- VNi5Cu2 (I4/mmm): PBEsol+DMFT largest long-lived d-shell local moment in the paramagnetic state 0.210 μB, highest instantaneous on-site magnetic moment of the d electrons 1.890 μB, effective mass enhancement 1.397
- orthorhombic CaPdSi₃ (Cmmm): PET-OMat-S (machine-learned potential) formation energy -0.48 eV per atom
- delta-Pd₂Al₃ (P-3m1), +1.12% shear strain between [0001] and [11-20]: r2SCAN average nearest-neighbor distance 2.529 angstrom, shortest Pd–neighbor distance in the first coordination shell 2.521 angstrom, longest Pd bond length in the first coordination shell 2.931 angstrom
- orthorhombic MoReS₂Te₂ (Imm2), -1.6% biaxial strain in the (001) plane: r2SCAN longest Te bond length in the first coordination shell 2.895 angstrom, out-of-plane strain ε⊥ for the (001) orientation 1.635 %
- LuScTa2O8 (P2): HSE06 computed band gap Eg 5.79 eV
- NaIn4I5 (R-3m): LAK directionally averaged hole effective mass (harmonic mean) 0.370 mₑ
- monoclinic wolframite-type CuWO₄ (P2/c): LDA (remark: not the ground state) density of states N(E) averaged over approximately EF ± 0.4 eV 0.554 states/eV per atom, highest spin magnetic moment among all atomic sites 0.000 μB [experimental value: CuWO4 (triclinic cuproscheelite, P-1): ordered moment 0.67 μB (for Cu)]
- tetragonal Co₂CuAl₃ (P4/mmm), -0.75% biaxial strain in the (100) plane: HSE06 computed band gap Eg 0.00 eV
- monoclinic NbSn₂PtS₈ (P2/m): rev-vdW-DF2 density of states N(E) averaged over approximately EF ± 0.4 eV 0.254 states/eV per atom
- tetragonal MgC₂ (P4₂/mnm): GW (G₀W₀@r²SCAN) computed band gap Eg 4.62 eV
- Cd3GeS3Te (Amm2), -4.5% biaxial strain in the (001) plane: HSE06 lattice parameter along the a axis 3.977 angstrom, unit-cell edge length b 8.990 angstrom, c-axis lattice parameter 11.65 angstrom, density 5.050 g/cm³, average nearest-neighbor distance 2.563 angstrom, shortest Te–neighbor distance in the first coordination shell 2.763 angstrom
- trigonal YGeTaO₆ (P-31m): SCAN+rVV10 computed band gap Eg 3.16 eV
- HfSnO4 (Pmn21), +2% uniaxial strain along [001]: r2SCAN lattice parameter along the a axis 3.196 angstrom, unit-cell edge length b 9.470 angstrom, c-axis lattice parameter 4.892 angstrom, density 8.102 g/cm³, average nearest-neighbor distance 2.072 angstrom, shortest O–neighbor distance in the first coordination shell 2.069 angstrom
- hexagonal Sc₃RuGa₂Zn₃ (P-62m): r²SCAN+SOC density of states N(E) averaged over approximately EF ± 0.2 eV 0.844 states/eV per atom
- tetragonal Ag₂MgGeS₄ (I-42m): PET-MAD-S 1.6 (machine-learned potential) (remark: without LO-TO splitting) highest phonon wavenumber at q = 0 (without LO–TO splitting) 405 cm-1
- PdCu3Au (Cm): PBEsol density of states N(E) averaged over approximately EF ± 0.2 eV 0.326 states/eV per atom
- monoclinic Se₃S (C2), C2 order with 0% unlike pairs: rev-vdW-DF2 volume 27.5 A^3/atom
- triclinic InAu₃O₆ (P-1): DD-PBE0 computed band gap Eg 2.06 eV
- orthorhombic YPdGeSi (Cmcm), +1.5% biaxial strain in the (010) plane, other dimensions held: PBEsol density of states N(E) averaged over approximately EF ± 0.2 eV 0.323 states/eV per atom, strain-induced change in total energy 5.087 meV atom⁻¹, avg. in-plane stress (+ = tension) 3.050 GPa
- rhombohedral Cr₂Hf₂C₃ (R3m), +2% biaxial strain in the (10-10) plane: PET-OMat-S (machine-learned potential) volume 11.9 A^3/atom
- orthorhombic Cd₃Be₂Se₅ (Imm2): PET-OMat-S (machine-learned potential) formation energy -0.64 eV per atom
- tetragonal CuSO₄ (I-4): HSE06 highest spin magnetic moment among all atomic sites 0.782 μB [experimental value: CuSO4 (Pnma): ordered moment 0.83 μB (for Cu, 4.2 K)]
- Al4CN2S (I-42m): SevenNet-l3i5 (machine-learned potential) bulk modulus B 153 GPa
- hexagonal TiCoGe (P-62m), +0.8% uniaxial strain along [0001]: OFR2 net magnetization 0.08 μ_B/atom
- cubic KHgBr₃ (Pm-3m): PBEsol formation energy -1.05 eV per atom [experimental value: KHgBr3 (phase not stated): formation enthalpy -550.2 kJ/mol]
- Pt3Pd2In (Fddd), -3% biaxial strain in the (001) plane, other dimensions held: r2SCAN density of states N(E) averaged over approximately EF ± 0.4 eV 0.755 states/eV per atom, avg. in-plane stress (+ = tension) -16.61 GPa
- hexagonal KSnAs (P6₃mc), +1% biaxial strain in the (10-10) plane: r2SCAN computed band gap Eg 0.66 eV [experimental value: unstrained KSnAs (P63mc): band gap 0.65 eV (powder, diffuse reflectance)]
- Be2AsN3 (Cmc21): PBEsol directionally averaged hole effective mass (harmonic mean) 0.803 mₑ
- trigonal PdAu₅Ga₂Bi₂ (P3m1): PET-OMat-S (machine-learned potential) (remark: doubtful: it relaxed to a cell whose proportions differ from the given one's by over 8%) formation energy -0.09 eV per atom
- PdSe2 (P21/c), -3% biaxial strain in the (010) plane: rVV10 strain-induced change in total energy 13.63 meV atom⁻¹, avg. in-plane stress (+ = tension) -3.269 GPa
- monoclinic C₅H₈NO₃PTe (P2₁/c): rVV10 volume 11.6 A^3/atom
- cubic YPtSn (F-43m): HSE06 bulk modulus B 102 GPa